Calculations on RbCrS$_{2}$ (space group R3m, no. 160) (biaxial ε$_{∥}$ = -1%, (10$\bar{1}$0) plane) with DFT-HSE06 yield a theoretical band gap E$_{g}$ of 2.5 eV. Measurements on SrTiO3 (Pm-3m) find a band gap of 3.2 eV (powder, photoelectrochemical photocurrent spectrum). With vdW-DF3-opt1, we obtain for SrTiO3 (space group R-3c) a theoretical band gap E$_{g}$ of 2.0 eV. Calculations on LiAgSe (space group Cmme, no. 67) (in the LiAgS lattice) with SCAN yield a theoretical band gap E$_{g}$ of 1.7 eV. With vdW-DF3-opt2, we obtain for CsKH$_{2}$S$_{2}$ (space group Pm, no. 6) (biaxial ε$_{∥}$ = +1%, (100) plane) a theoretical band gap E$_{g}$ of 2.8 eV. With DFT (LDA), we obtain for V$_{5}$Mo$_{2}$ (space group I4/mmm, no. 139) (in the Ta$_{5}$Mo$_{2}$ lattice) a theoretical band gap E$_{g}$ of 0.0 eV. With GW (G₀W₀@r²SCAN), we obtain for ScGaAlN$_{3}$ (space group Imm2, no. 44) a theoretical band gap E$_{g}$ of 3.1 eV. Calculations on Zr$_{3}$N$_{2}$ (space group R$\bar{3}$m, no. 166) ([1$\bar{1}$00] axis strained uniaxially by -1.2%) with HSEsol yield a theoretical band gap E$_{g}$ of 0.0 eV. Calculations on TaV$_{2}$C$_{2}$ (space group R$\bar{3}$m, no. 166) with DFT-HSE06 yield a theoretical band gap E$_{g}$ of 0.0 eV. Calculations on Sr$_{2}$Ag (space group Pnnm, no. 58) with AM05 yield a theoretical band gap E$_{g}$ of 0.0 eV. Calculations on VCr (space group C2/c, no. 15) with DFT-HSE06 yield a theoretical band gap E$_{g}$ of 0.0 eV. Calculations on RbMgAs (space group P4/nmm, no. 129) with CAM-B3LYP yield a theoretical band gap E$_{g}$ of 4.3 eV. Calculations on C$_{6}$N$_{4}$ (space group P2$_{1}$/c, no. 14) (P = 0.5 GPa) with HSE06+D3(BJ) yield a theoretical band gap E$_{g}$ of 3.1 eV. Calculations on Sn$_{4}$Ge$_{7}$C (space group P3m1, no. 156) with DFT-HSE06 yield a theoretical band gap E$_{g}$ of 0.0 eV. With DFT-r2SCAN, we obtain for La$_{4}$Ni$_{3}$PtBi$_{4}$ (space group P$\bar{4}$3m, no. 215) a theoretical band gap E$_{g}$ of 0.3 eV. When TlI (Cmcm) is measured, the band gap is 2.8 eV. Calculations on TlI (space group P2$_{1}$/m, no. 11) with r²SCAN+rVV10 yield a theoretical band gap E$_{g}$ of 2.4 eV. Calculations on In$_{2}$Al$_{2}$AsP$_{3}$ (space group R3m, no. 160) with DFT-HSE06 yield a theoretical band gap E$_{g}$ of 1.6 eV.